Computed values

ε-InSe [P-6m2]
functional: r²SCAN+rVV10
formation enthalpy: -0.65 eV per atom
experiment: InSe (R3m): formation enthalpy = -118 kJ/mol, or -0.611 eV per atom (at 298 K)

hexagonal copper(II) selenide
functional: DFT-r2SCAN
formation enthalpy: -0.18 eV per atom
experiment: formation enthalpy = -39.5 kJ/mol (298 K)

Cd2GeS4 [#82]
functional: r²SCAN+rVV10
formation enthalpy: -0.62 eV per atom

In2Te2S [#44]
functional: r²SCAN+rVV10
formation enthalpy: -0.49 eV per atom

BeHgSi2As4 [#82]
functional: DFT-r2SCAN
formation enthalpy: -0.13 eV per atom

CsCl-type MgRh [Pm-3m]
functional: r²SCAN+rVV10
formation enthalpy: -0.44 eV per atom

Fe5Al3 [#229]
functional: DFT-r2SCAN
formation enthalpy: -0.13 eV per atom

Y4AsTe3 [#65]
functional: r²SCAN+rVV10
formation enthalpy: -1.67 eV per atom

SrZnAsF [#129]
functional: DFT-r2SCAN
formation enthalpy: -2.12 eV per atom

Y2V2O7 [#227]
functional: r²SCAN+U
formation enthalpy: -3.21 eV per atom

α-CdSO4 [Pmn21]
functional: r²SCAN+rVV10
formation enthalpy: -1.58 eV per atom
experiment: formation enthalpy = -926.17 kJ/mol (298 K)

CuMn2(PO4)2 [#2]
functional: r²SCAN+U
formation enthalpy: -2.23 eV per atom

TlTcO3 [#221]
functional: DFT-r2SCAN
formation enthalpy: -1.27 eV per atom

scheelite-type sodium pertechnetate
functional: DFT-r2SCAN
formation enthalpy: -1.78 eV per atom

BaDy2O4 [#62]
functional: r²SCAN+rVV10
formation enthalpy: -3.68 eV per atom

Sr4Se3 [R-3m]
functional: DFT-r2SCAN
formation enthalpy: -1.99 eV per atom